Compound & Space group & Case & Theory & Remark & Volume [Å³/atom] & experiment \\
\hline
GdAgOSe & P4/nmm & under biaxial strain of +1.5% in the (001) plane & DFT (PBEsol) & - & 18.1 & - \\
TiCu$_3$Al$_8$ & C222 & 12 GPa & MACE-MPA-0 (machine-learned potential) & - & 14.4 & - \\
A15 trivanadium silicide & - & +0.5% axial strain in the [110] direction & DFT (PBEsol) & - & 12.6 & unstrained V3Si (Pm-3n): volume 13.24 Å³/atom (diffraction) \\
PdAl$_2$ & Fm-3m & under biaxial strain of -1% in the (110) plane & HSE12s & - & 16.9 & - \\
Ge$_2$Sb$_2$Se$_5$ & Cm & +1% axial strain in the [100] direction & SevenNet-l3i5 (machine-learned potential) & - & 27.4 & - \\
C$_5$H$_4$N$_2$O$_3$S$_2$ & P-1 & 4 GPa & r2SCAN+D3(BJ) & doubtful: the cell isn't fully relaxed & 9.4 & C5H4N2O3S2 (P-1) at ambient pressure: volume 11.38 Å³/atom (293 K, diffraction) \\
B1 scandium mononitride & - & under biaxial strain of -0.5% in the (001) plane & DFT (PBEsol) & - & 11.1 & unstrained ScN (Fm-3m): volume 10.94 Å³/atom (diffraction) \\
Au$_8$Ag$_3$ & C2/m & - & DFT (PBEsol) & - & 16.9 & - \\